Crystal, Symmetry, Theory, ε(0), observed
Tb3ReO7, "Amm2, orthorhombic", r2SCAN and HSE06, 20.2, -
thallium monochloride, "Cmcm, orthorhombic", r2SCAN and r2SCAN+rVV10, 19.5, "TlCl (phase not stated): static permittivity 31.9 (298 K, static field)"
AgSeO3, "C2/m, monoclinic", r2SCAN+rVV10 and HSE06, 7.8, -
Rb2BiWO4(PO4), "Ibca, orthorhombic", DFT (r2SCAN), 12.7, -
CoTi2O2(PO4)2, "P21/c, monoclinic", r2SCAN+U and HSE06, 11.6, -
PdAsO4, Cm, PBEsol+U, 45.0, -
YRhTeO6, "P-31c, trigonal", DFT (r2SCAN), 12.2, -
GaGeSbSe, "P3m1, trigonal", r2SCAN and r2SCAN+rVV10, 12.4, -
monoclinic Cu2SiS3, Cc, DFT (r2SCAN), 9.7, -
lithium scandium diphosphate, "P21, monoclinic", DFT (r2SCAN), 6.9, -
Ca4DyO(BO3)3, "Cm, monoclinic", DFT (r2SCAN), 10.2, -
Cu6TaVSe8, "P-4m2, tetragonal", DFT (r2SCAN), 7.5, -
AlSnO(BO3), "Pnma, orthorhombic", DFT (r2SCAN), 11.8, -
BaLa2Cr2TiO9, "Cmmm, orthorhombic", r2SCAN+U and HSE06, 66.1, -
2H-lanthanum(II) bromide, -, r2SCAN+rVV10 and HSE06, 7.9, -
MgNiGeO4, "Imma, orthorhombic", r2SCAN+U and HSE06, 8.3, -
SrO2, Pnma, DFT (r2SCAN), 8.7, -
CsSmGeS4, P212121, r2SCAN and r2SCAN+rVV10, 9.2, -
Ca(NH2)2, P21/c, DFT (r2SCAN), 8.1, -
VMoO5, Cm, r2SCAN+U and HSE06, 26.6, -
LiSr2ReO6, I4/m, DFT (r2SCAN), 21.7, -
Li7NbO6, R3, DFT (r2SCAN), 13.6, -
chalcopyrite CuInS2, I-42d, DFT (r2SCAN), 12.1, "static permittivity 10.2 (4.2 K, exciton series in photoluminescence)"
alpha-stannous selenide, -, r2SCAN and r2SCAN+rVV10, 30.5, "static permittivity 45 (orthorhombic, distorted NaCl)"